Simulation summary

Crystal  Space group  System  Theory  Remark  Cell volume per atom [Å^3/atom]  lab value
CdZn$_3$Se$_4$  P3m1  -  PBE+D3  -  24.6  -
SiC  P-6m2  -  DFT (PBE)  -  11.1  SiC (R3m): volume = 10.36 Å³/atom (diffraction)
TaTi$_3$Zn$_2$Si$_2$  Cmcm  -  PET-MAD-S 1.6 (machine-learned potential)  -  14.9  -
ZrGe3Si2N8  C2  -3% biaxial strain in the (001) plane  DFT (PBEsol)  -  10.7  -
AlB$_3$N$_2$P$_2$  Imm2  -  GFN1-xTB (tight binding)  doubtful: it relaxed to a cell whose proportions differ from the given one's by over 8%  13.4  -
SrTiNi$_2$Zn  Amm2  -2% biaxial strain in the (001) plane  DFT (r2SCAN)  -  18.0  -
GeSb$_2$Te$_4$  R$\bar{3}$m  -  DFT (PBEsol)  -  28.9  -
2H-SiGe  -  -  DFT (LDA)  -  20.6  -
Mo$_2$SSe$_2$Te  Cm  -  PBE+D3(BJ)  -  20.1  -
B1 CdO  -  -  DFT (PBEsol)  -  13.0  volume = 12.94 Å³/atom (diffraction)
HfWO$_5$  Pm  -  DFT (PBEsol)  -  13.6  -
Mg$_2$SnTiO$_6$  Pmm2  -  revPBE  -  14.3  -
LiMg2Hg  Fm-3m  -  DFT (r2SCAN)  -  18.9  -
Sb$_4$S$_3$Te$_3$  C2/m  -1% biaxial strain in the (001) plane  MACE-MPA-0+D3(BJ) (machine-learned potential)  -  28.3  -
HfZrGeSiO$_8$  I$\bar{4}$  -0.8% biaxial strain in the (001) plane  DFT (PBE)  -  10.3  -
RuCoPdSi$_6$  P3m1  -  DFT (PBEsol)  -  14.3  -